Simulation summary

Experimentally, SrAg (Pnma) has a volume of 31.64 Å³/atom (diffraction).
Q: What does PET-MAD-S 1.6 (machine-learned potential) give for rhombohedral SrAg in R-3m, rhombohedral?
A: The volume is 37 Å³/atom.

Task: estimate the DFT-r2SCAN result for tetragonal BiCuSeO in P4/nmm, tetragonal (at 3 GPa).
Answer: volume 17 Å³/atom

Q: What does DFT-HSE06 give for tetragonal CaLa2Hg3 in P4/mmm, tetragonal?
A: The volume is 29 Å³/atom.

Task: estimate the DFT-PBEsol result for cubic LiTlC in F-43m, cubic.
Answer: volume 14 Å³/atom

Measurements on WCl6 (R-3) find a volume of 25.50 Å³/atom (diffraction).
Q: What does rev-vdW-DF2 give for α-tungsten hexachloride?
A: The volume is 25 Å³/atom.

Task: estimate the GFN1-xTB (tight binding) result for tetragonal Al4PAs2Sb in I-4, tetragonal.
Answer: volume 22 Å³/atom

Task: estimate the SOGGA result for trigonal Hg2Mg4SeTe5 in P3m1, trigonal.
Answer: volume 32 Å³/atom

Task: estimate the DFT-PBEsol result for trigonal GaAl2P3 in P3m1, trigonal (+2% uniaxial strain along [0001]).
Answer: volume 21 Å³/atom

Q: What does BEEF-vdW give for MnIr2 in Cmmm?
A: The volume is 14 Å³/atom.

Task: estimate the DFT-HSE06 result for tetragonal CuAgHgI4 in I-4, tetragonal.
Answer: volume 37 Å³/atom

In experiments on unstrained CdTe (F-43m), the volume is 34.01 Å³/atom (diffraction).
Q: What does DFT (LDA) give for zinc-blende CdTe in F-43m (+1% uniaxial strain along [001])?
A: The volume is 33 Å³/atom.

Experimentally, CdCN2 (R-3m) has a volume of 13.10 Å³/atom (diffraction).
Q: What does DFT (LDA) give for rhombohedral cadmium cyanamide (CdCN2) in R-3m, rhombohedral?
A: The volume is 13 Å³/atom.

Q: What does TM give for orthorhombic Al2B3N5 in Imm2, orthorhombic (+1% biaxial strain in the (001) plane)?
A: The volume is 8 Å³/atom.

Q: What does DFT-PBEsol give for monoclinic AuAg4In in Pm, monoclinic?
A: The volume is 17 Å³/atom.

Task: estimate the DFT-r2SCAN result for tetragonal Sc4Au6LiCu in I4mm, tetragonal.
Answer: volume 18 Å³/atom

Measurements on Cs2HgSe2 (Pbam) find a volume of 39.83 Å³/atom (100 K, diffraction).
Q: What does DFT (LDA) give for tetragonal Cs2HgSe2 in I4/mmm, tetragonal?
A: The volume is 43 Å³/atom.

Task: estimate the DFT-r2SCAN result for orthorhombic Sc3SiTe2 in Immm, orthorhombic.
Answer: volume 24 Å³/atom

Q: What does DFT-HSE06 give for triclinic Ag2InGaSSe3 in P1, triclinic?
A: The volume is 26 Å³/atom.

Task: estimate the DFT-PBEsol result for SiGe4C in P3m1 (at 1.5 GPa).
Answer: volume 18 Å³/atom

Q: What does DFT-HSE06 give for hexagonal TaSi in P-6m2, hexagonal?
A: The volume is 16 Å³/atom.

Q: What does DFT-PBEsol give for InGaAl2P4 in P-4m2?
A: The volume is 22 Å³/atom.

Task: estimate the DFT-PBEsol result for LaTlSTe in R3m.
Answer: volume 32 Å³/atom

Q: What does DFT-HSE06 give for Zn4SeS2Te in Cm?
A: The volume is 23 Å³/atom.

Experimentally, LiBeP (P4/nmm) has a volume of 13.15 Å³/atom (diffraction).
Q: What does PET-OMAD-S (machine-learned potential) give for cubic LiBeP in F-43m, cubic?
A: The volume is 13 Å³/atom.

Q: What does DFT-r2SCAN give for tetragonal ZrRh2Ni in P4/mmm, tetragonal?
A: The volume is 14 Å³/atom.

Task: estimate the DFT-r2SCAN result for tetragonal Sr2BaIn in P4mm, tetragonal.
Answer: volume 47 Å³/atom

Task: estimate the DFT (LDA) result for trigonal CsTiO6I in P312, trigonal.
Answer: volume 17 Å³/atom

Task: estimate the DFT-PBEsol result for tetragonal Ga2SbP in P-4m2, tetragonal.
Answer: volume 24 Å³/atom

Task: estimate the DFT-PBEsol result for Pb2Ge3C in Cm (at 6 GPa).
Answer: volume 22 Å³/atom

Task: estimate the PET-OMAD-S (machine-learned potential) result for orthorhombic SiSnO4 in Cmmm, orthorhombic.
Answer: volume 10 Å³/atom

Measurements on unstrained Cu2O (Pn-3m) find a volume of 12.97 Å³/atom (diffraction).
Q: What does PET-OMat-S (machine-learned potential) give for cuprite (cuprous oxide) (+1.5% uniaxial strain along [110])?
A: The volume is 13 Å³/atom.

Q: What does DFT-r2SCAN give for tetragonal MoFe3 in I4/mmm, tetragonal (remark: doubtful: it relaxed to a cell whose proportions differ from the given one's by over 8%)?
A: The volume is 13 Å³/atom.